Calculated properties

1. BaTaF7 (P21/m): HSE06 hybrid DFT calculated band-gap energy 8.0 eV
2. AcCrRuO6 (C2): r2SCAN+U calculated band-gap energy 0.5 eV
3. AcBiOSe2 (P4/nmm): r2SCAN+rVV10 calculated band-gap energy 0.8 eV
4. AgMn3Cr8S16 (R3m): HSE06 hybrid DFT calculated band-gap energy 0.0 eV
5. BaHfN2 (I-42d): HSE06 hybrid DFT calculated band-gap energy 3.1 eV [measured: BaHfN2 (P4/nmm): band gap = 2.17 eV (polycrystal, optical absorption edge)]
6. FrFe2Cl8 (C2/m): HSE06 hybrid DFT calculated band-gap energy 0.0 eV
7. C22H26N4O4 (P-1): HSE06 hybrid DFT calculated band-gap energy 5.2 eV
8. Ba2PmBiO6 (C2/m): HSE06 hybrid DFT (remark: 4f levels left out) calculated band-gap energy 3.6 eV
9. Y2CuS (Cmcm): r2SCAN meta-GGA calculated band-gap energy 0.0 eV
10. K2PuF6 (Immm): r2SCAN meta-GGA calculated band-gap energy 1.4 eV
11. Hf2Zn3Al (Pmm2): r2SCAN meta-GGA calculated band-gap energy 0.0 eV
12. CeRhTe (F-43m): HSE06 hybrid DFT calculated band-gap energy 1.2 eV
13. LaV3O9 (C2221): HSE06 hybrid DFT calculated band-gap energy 4.1 eV
14. Ho(IO3)3 (P21/c): HSE06 hybrid DFT (remark: 4f levels left out) calculated band-gap energy 5.0 eV
15. BaNi2P2 (I4/mmm): HSE06 hybrid DFT calculated band-gap energy 0.0 eV [measured: band gap = 0 eV (a metal, no gap)]
16. LiPdRhF6 (P-31c): HSE06 hybrid DFT calculated band-gap energy 3.4 eV